DFT results

crystal & space group & system & method & remark & result & experiment \\
\hline
BeTe2Zn & No. 122 & temperature: 300 & r2SCAN & - & c-axis lattice thermal conductivity at 300 K from the Boltzmann transport equation with r2SCAN 15.05 W/(m K) & - \\
Cu3Au-type TiZn3 & - & - & r2SCAN & - & width of the energy window where the principal components of Re ε differ in sign 0.00 eV; C* 11; L* 71; CIELAB a* 7; b* color value (+ yellow, − blue) 8; lowest plasma energy ħω_p over all polarisations 3.85 eV & - \\
CaCd7Te8 & No. 216 & - & r2SCAN+rVV10 & - & largest longitudinal-mode acousto-optic figure of merit 14.58 10⁻¹⁵ s³/kg; maximum Brillouin figure of merit n⁷p²/(ρv) 0.2 10⁻⁹ m² s/kg; pressure coefficient of the mean refractive index -5.75 10⁻³ per GPa; maximum stress-optic coefficient 58.63 per TPa & - \\
(001) ClSTi surface & No. 59 & - & r2SCAN+rVV10 & - & E_vac − E_F 5.5 eV & - \\
ordered In0.75Al1.25O3 & No. 230 & - & r2SCAN & - & calculated energy band gap 3.3 eV & - \\
(130) C4CaCr4 surface & No. 87 & - & r2SCAN & - & E_vac − E_F 3.6 eV & - \\
Ga2S4Sb & No. 126 & - & r2SCAN+rVV10 & - & LTC in the direction of easiest heat flow at 300 K from the phonon Boltzmann equation at the r2SCAN level 4.88 W/(m K) & - \\
CaLu2O4 & No. 62 & - & HSE06 & - & largest eigenvalue of the κ_l tensor at 300 K (HSE06 + BTE) 4.44 W/(m K) & - \\
CCdMo2 & No. 194 & - & r2SCAN & - & mass density 9.05 g/cm3; decomposition energy ΔE_d (compound minus competing phases) 155 meV per atom; cohesive energy 4.93 eV per atom; DOS at E_F 0.85 per eV per atom & - \\
PS4Sb & No. 2 & - & a photodiode's simulation (drift-diffusion, with HSE06's gap and AMSET on r2SCAN's bands) & - & photodiode cut-off frequency 0.35 GHz; bandwidth-efficiency product 0.35 GHz; saturation photocurrent per unit area 29.5 A/cm²; quantum efficiency η at λ = 355 nm 100 % & - \\
(103) GaSSc3 surface & No. 62 & - & r2SCAN & - & E_vac − E_F 3.4 eV & - \\
Hf3N2O3 & No. 63 & - & HSE06 & - & calculated minimum direct band gap 4.74 eV; calculated band-gap energy (incl. SOC) 4.58 eV; mass density 9.08 g/cm3; decomposition energy ΔE_d (compound minus competing phases) 24 meV per atom & - \\
(012) Ba2Ga3Sn surface & No. 69 & - & r2SCAN & - & surface energy per unit area 0.7 J m⁻² & - \\
ZrGeTe4 & Cmc21 & wavelength: 940, thickness: 600, diameter: 5, bias: 1.2, gap: HSE06, bands: hse06 & AMSET (on HSE06's bands) & - & electron mobility in the photodiode 151.8 cm²/Vs; hole mobility in the photodiode 176.8 cm²/Vs & - \\
In6PdSr & No. 123 & - & r2SCAN, from the optical spectrum & - & conduction-electron plasma energy 5.46 eV & - \\
BrSe4Sn4 & No. 87 & - & r2SCAN+rVV10 & - & photon-energy span of the optically clear window above the lowest-lying plasmon mode 0.00 eV; width of the energy window where the principal components of Re ε differ in sign 0.18 eV; C* 3; L* 76; CIELAB a* -1; b* color value (+ yellow, − blue) -3 & - \\
CdGaSbTe & Pmn21 & - & r2SCAN & - & total magnetic moment per atom 0.0 Bohr magnetons per atom & - \\
(10-11) Chevrel-phase Mo6NaSe8 surface & - & - & r2SCAN & - & surface energy per unit area 0.3 J m⁻² & - \\
(11-1) Ag2RuSc8 surface & No. 12 & - & r2SCAN & - & E_vac − E_F 2.9 eV & - \\
Nd2O7Si2 & No. 12 & - & HSE06 & - & largest eigenvalue of the κ_l tensor at 300 K (HSE06 + BTE) 8.14 W/(m K) & - \\
BaCoMgN2 & No. 12 & - & r2SCAN & - & V/N 17 Å3/atom & - \\
GaVO4 & Cmcm & - & r2SCAN & - & enthalpy of formation -2.3 eV per atom & - \\
ilmenite CdO3Ti & - & temperature: 300, mass of: Cd, mass: 65.4 & Boltzmann equation in r2SCAN+rVV10, with Cd's mass set to 65.4 & - & coherence fraction κ_C/(κ_P + κ_C) at 300 K from r2SCAN BTE calculations with one element's mass modified 5.95 %; relative weight of four-phonon processes in the scattering of heat-conducting phonons at 300 K after changing the mass of one atomic species (r2SCAN Boltzmann transport) 6.6 %; Λ_50 at 300 K (phonon BTE, r2SCAN, mass of one element changed) 52.1 nm; BTE-calculated LTC along the a axis at 300 K using r2SCAN with one element assigned a different mass 8.28 W/(m K); r2SCAN lattice thermal conductivity κ_lat in the b direction at 300 K from the Boltzmann transport equation with one element's mass altered 8.28 W/(m K); phonon thermal conductivity in the c direction at 300 K from the BTE with r2SCAN force constants and one element assigned a different mass 6.59 W/(m K) & - \\
Al2BaIn2 & No. 139 & - & r2SCAN, for the best-conducting or the mean polarisation & above a zero of ε1 at 1.20 eV that is too damped to count & lowest plasmon energy for the electric field along the most conductive direction or averaged over directions 11.21 eV & - \\
Ge2Sc5Te2 & No. 64 & - & r2SCAN+rVV10 & - & V/N 22 Å3/atom & - \\
Al2Se3 & No. 9 & - & r2SCAN+rVV10 & - & calculated energy band gap 2.5 eV & band gap = 3.1 eV \\
Al2InN3 & No. 36 & - & HSEsol & - & static ε_r 9 & - \\
Au7Si4Y3 & No. 71 & - & r2SCAN & - & bulk modulus B_0 126 GPa & - \\
K4Se4Sn & No. 62 & - & r2SCAN+rVV10 & - & V/N 34 Å3/atom & - \\
AgClHgTe & No. 55 & - & phonons at Γ and the response to a field (r2SCAN+rVV10) & - & low-frequency dielectric constant used as input to AMSET 14.6; effective energy of the polar optical phonons 13 meV & - \\
(100) Se3Sn surface & No. 11 & - & r2SCAN+rVV10 & - & surface energy per unit area 0.3 J m⁻² & - \\
Al10LaRu2 & No. 63 & - & r2SCAN & - & V/N 17 Å3/atom & - \\